{"formula": "LaBiS3", "sg": "P3m1", "case": "on the lattice of LaYS3", "xc": "GGA-PBE", "remark": "without LO-TO splitting", "highest zone-center phonon [cm-1]": 256}
{"formula": "tetragonal Ca₂PbSnO₆", "sg": "No. 123", "xc": "SevenNet-0 (machine-learned potential)", "remark": "without LO-TO splitting", "highest zone-center phonon [cm-1]": 737}
{"formula": "orthorhombic Al₄P₂AsSb", "sg": "No. 25", "case": "+2% uniaxial strain along [010]", "xc": "GGA-PBEsol", "remark": "without LO-TO splitting", "highest zone-center phonon [cm-1]": 398}
{"formula": "cubic LiMgF₃", "sg": "No. 221", "xc": "DFT-LDA", "remark": "without LO-TO splitting", "highest zone-center phonon [cm-1]": 734}
{"formula": "GaN", "case": "+2% biaxial strain in the (0001) plane", "experiment": "unstrained GaN (P63mc): highest zone-centre phonon 692 cm⁻¹ (300 K, inelastic x-ray scattering)", "xc": "GGA-PBE", "remark": "without LO-TO splitting", "highest zone-center phonon [cm-1]": 639}
{"formula": "cubic InIr", "sg": "No. 221", "xc": "GGA-PBE", "remark": "without LO-TO splitting", "highest zone-center phonon [cm-1]": 153}
{"formula": "NbP", "sg": "I41md", "case": "+1% biaxial strain in the (100) plane", "experiment": "unstrained NbP (I41md): highest zone-centre phonon 391 cm⁻¹ (single crystal, Raman at room temperature)", "xc": "GGA-PBEsol", "remark": "without LO-TO splitting", "highest zone-center phonon [cm-1]": 385}
{"formula": "wurtzite ZnSe", "sg": "No. 186", "experiment": "ZnSe (zinc blende, F-43m): highest zone-centre phonon 205 cm⁻¹ (powder, 300 K, Raman scattering)", "xc": "DFT-LDA", "remark": "without LO-TO splitting", "highest zone-center phonon [cm-1]": 222}
{"formula": "KTlAl2F8", "sg": "Cmmm", "xc": "PET-MAD-S 1.6+D3(BJ) (machine-learned potential)", "remark": "without LO-TO splitting", "highest zone-center phonon [cm-1]": 657}
{"formula": "trigonal LuScO₃", "sg": "No. 156", "xc": "MACE-MPA-0 (machine-learned potential)", "remark": "without LO-TO splitting", "highest zone-center phonon [cm-1]": 519}
{"formula": "WTe₂", "case": "free-standing 2D crystal", "xc": "GGA-PBEsol", "remark": "without LO-TO splitting", "highest zone-center phonon [cm-1]": 247}
{"formula": "Na2VNbO6", "sg": "Fm-3m", "xc": "MACE-MPA-0 (machine-learned potential)", "remark": "without LO-TO splitting", "highest zone-center phonon [cm-1]": 890}
{"formula": "hexagonal CoSe", "sg": "No. 194", "case": "at 4 GPa", "xc": "GGA-PBEsol", "remark": "without LO-TO splitting", "highest zone-center phonon [cm-1]": 267}
{"formula": "tetragonal SrCu₂O₂", "sg": "No. 141", "xc": "GGA-PBE", "remark": "without LO-TO splitting", "highest zone-center phonon [cm-1]": 579}
{"formula": "hexagonal AlB₂", "sg": "No. 191", "case": "+1.5% biaxial strain in the (10-10) plane", "experiment": "unstrained AlB2 (hexagonal AlB2-type, P6/mmm): highest zone-centre phonon 980 cm⁻¹ (Raman scattering)", "xc": "WC", "remark": "without LO-TO splitting", "highest zone-center phonon [cm-1]": 995}
{"formula": "trigonal CdHg₂SeTe₂", "sg": "No. 156", "case": "+3.6% shear strain between [1-100] and [11-20]", "xc": "GGA-PBE", "remark": "without LO-TO splitting", "highest zone-center phonon [cm-1]": 148}
{"formula": "Sr2InSbO6", "sg": "P4/mmm", "xc": "GGA-PBEsol", "remark": "without LO-TO splitting", "highest zone-center phonon [cm-1]": 739}
{"formula": "hexagonal YGa₂", "sg": "No. 191", "xc": "r²SCAN", "remark": "without LO-TO splitting", "highest zone-center phonon [cm-1]": 279}
{"formula": "tetragonal K₂TaVO₆", "sg": "No. 123", "xc": "MACE-MPA-0 (machine-learned potential)", "remark": "without LO-TO splitting", "highest zone-center phonon [cm-1]": 753}
{"formula": "hcp La", "xc": "PET-OMat-S (machine-learned potential)", "remark": "without LO-TO splitting", "highest zone-center phonon [cm-1]": 40}
{"formula": "tetragonal Cu₂PbGeS₄", "sg": "No. 82", "case": "+1.2% biaxial strain in the (001) plane", "xc": "GGA-PBEsol", "remark": "without LO-TO splitting", "highest zone-center phonon [cm-1]": 340}
{"formula": "orthorhombic HfGeO₄", "sg": "No. 65", "xc": "SevenNet-0 (machine-learned potential)", "remark": "without LO-TO splitting", "highest zone-center phonon [cm-1]": 767}
{"formula": "cubic K₂SiF₆", "case": "-0.8% uniaxial strain along [001]", "experiment": "unstrained K2SiF6 (Fm-3m): highest zone-centre phonon 740 cm⁻¹ (powder, infrared absorption in Nujol mull)", "xc": "GGA-PBE", "remark": "without LO-TO splitting", "highest zone-center phonon [cm-1]": 701}
{"formula": "tetragonal ordered AlP₀.₅As₀.₅", "sg": "No. 115", "xc": "DFT-LDA", "remark": "without LO-TO splitting", "highest zone-center phonon [cm-1]": 421}
{"formula": "monoclinic CdHg₅S₆", "sg": "No. 6", "xc": "Stillinger-Weber (force field)", "remark": "without LO-TO splitting", "highest zone-center phonon [cm-1]": 359}
{"formula": "orthorhombic Zr₂Sn₃O₁₀", "sg": "No. 65", "xc": "MACE-MPA-0 (machine-learned potential)", "remark": "without LO-TO splitting", "highest zone-center phonon [cm-1]": 715}
{"formula": "rhombohedral PbSnZr₂O₆", "sg": "No. 160", "xc": "SevenNet-0 (machine-learned potential)", "remark": "without LO-TO splitting", "highest zone-center phonon [cm-1]": 740}
{"formula": "HfZr3Si8", "sg": "Amm2", "xc": "PET-OMAD-S (machine-learned potential)", "remark": "without LO-TO splitting", "highest zone-center phonon [cm-1]": 438}
{"formula": "tetragonal CoFeN₂", "sg": "No. 115", "xc": "PET-OMat-S (machine-learned potential)", "remark": "without LO-TO splitting", "highest zone-center phonon [cm-1]": 611}
{"formula": "hexagonal diamond Si", "case": "-0.5% biaxial strain in the (10-10) plane", "experiment": "unstrained Si (4-layer polytype, P63/mmc): highest zone-centre phonon 516 cm⁻¹ (powder, Raman at room temperature)", "xc": "GGA-PBEsol", "remark": "without LO-TO splitting", "highest zone-center phonon [cm-1]": 509}
{"formula": "tetragonal TiMo₂", "sg": "No. 139", "xc": "EAM (force field)", "remark": "without LO-TO splitting", "highest zone-center phonon [cm-1]": 273}
{"formula": "CdTe", "case": "-0.5% biaxial strain in the (110) plane", "experiment": "unstrained CdTe (F-43m): highest zone-centre phonon 141 cm⁻¹ (Raman scattering)", "xc": "GGA-PBEsol", "remark": "without LO-TO splitting", "highest zone-center phonon [cm-1]": 143}